formula & symmetry & system & method & remark & result & observed \\
\hline
La₂YNi & #62 & - & GGA-PBEsol & - & softest optical mode frequency at q = 0 (negative if unstable) 41.57 cm-1 & - \\
Cu₃SnSb & #11 & - & PET-OMat-S (machine-learned potential) & - & mean atomic volume 17.5 Å3/atom & - \\
ScTlGeBr6 & P312 & (11-20) surface, 14.0 Å film & GGA-PBEsol & - & E_vac − E_CBM 3.77 eV & - \\
RuB & P63/mmc & (10-10) surface, 12.3 Å film & vdW-DF-C09 & - & vacuum work function 5.18 eV & - \\
Al₂SiO₅ & #63 & - & r²SCAN+D4 & - & electron effective mass 0.41 m0 & - \\
Pt₂PdGe₄ & #166 & (11-20)-oriented surface, t_film = 9.9 Å & r²SCAN+SOC & - & vacuum work function 4.76 eV & - \\
AlB2-type CrB₂ & #191 & rhenium-for-chromium substitution, substitution level 1/8 & optB86b-vdW & - & DOS near EF (about ±0.4 eV) 0.647 states/eV per atom; spin polarisation in the vicinity of the Fermi level 40.10 %; net spin magnetisation per cell 9.486 μ_B; largest single-site spin moment (m_max) 1.544 μ_B & - \\
MgScNiCu & #216 & - & r²SCAN & - & a 6.259 Å & - \\
TiTe2 & R-3m & sheet, 4 layers & r²SCAN+D3(BJ) & - & energy of cleavage 0.40 J m⁻² & - \\
Sn₆SiO₈ & #216 & - & r²SCAN+rVV10 & doubtful: it includes the strain energy of another functional's geometry & formation energy per atom -1.74 eV atom⁻¹ & - \\
LaZn₃Ge & #42 & - & GGA-PBEsol & - & DOS near EF (about ±0.4 eV) 0.281 states/eV per atom; arithmetic mean of the Voigt and Reuss shear moduli 54.55 GPa; VRH-averaged elastic modulus E 134.7 GPa; Poisson's ratio (Hill) 0.234; polycrystalline longitudinal sound velocity 4.660 km/s; aggregate shear-wave velocity VS 2.745 km/s & - \\
SrMg₂Rh & #63 & (001)-oriented surface, t_film = 12.0 Å & GGA-PBEsol & - & DOS near EF (about ±0.2 eV) 0.444 states/eV per atom & - \\
MgNiO₃ & #148 & (0001)-oriented surface, t_film = 9.0 Å & TASK & - & computed minimum direct band gap 1.752 eV & - \\
La₂GdAl₃F₁₈ & #71 & - & GGA-PBEsol & - & mean atomic volume 17.1 Å3/atom & - \\
ZrNbBi & #69 & - & BEEF-vdW & - & DOS near EF (about ±0.4 eV) 0.605 states/eV per atom & - \\
sellaite (MgF₂) & - & - & GAM & - & arithmetic mean of the Voigt and Reuss shear moduli 50.72 GPa; VRH-averaged elastic modulus E 128.9 GPa; elastic constant C11 130.9 GPa; elastic constant C12 82.09 GPa; elastic constant C13 57.86 GPa; elastic constant C33 190.2 GPa & shear modulus 53.9 GPa, Young's modulus 142 GPa (293 K), C11 137 GPa (tetragonal, single crystal, 298 K), C12 88 GPa (single crystal), C13 62 GPa (single crystal), C33 204.9 GPa (single crystal, 300 K) \\
Mg4Cd6SeS3Te6 & C2 & - & HSE & - & computed band gap 2.04 eV & - \\
Zr₄PdAu & #123 & (110)-oriented surface, t_film = 9.3 Å & HSE & doubtful: it includes the strain energy of another functional's geometry & specific surface energy 1.86 J m⁻² & - \\
La₂AuCu & #31 & (110)-oriented surface, t_film = 7.9 Å & LDA & - & DOS near EF (about ±0.2 eV) 0.948 states/eV per atom & - \\
Ba₂CuP₂O₈ & - & (001) surface slab, ca. 13 Å thick, outermost oxygen exchanged for sulfur & HSE & - & total magnetic moment per atom 0.08 Bohr magnetons per atom & - \\
La₂ZnVO₆ & #148 & aluminum-for-zinc substitution, substitution level 1/4 & r²SCAN & - & net spin magnetisation per cell 5 μ_B; largest single-site spin moment (m_max) 1.082 μ_B & - \\
HgCdSTe & #160 & nitrogen-for-sulfur substitution, substitution level 1/7 & GGA-PBEsol & - & substitutional energy 3.17 eV & - \\
In₂GaAl₃Sb₆ & #156 & neutral gallium self-interstitial, 36-atom supercell & HSE & - & computed maximum gap around the Fermi energy 0.604 eV; computed E_gap (HOMO-LUMO) 0.000 eV & - \\
MnCo₄Pd & #10 & platinum-for-palladium substitution, substitution level 1/6 & r²SCAN & - & substitutional energy -0.51 eV & - \\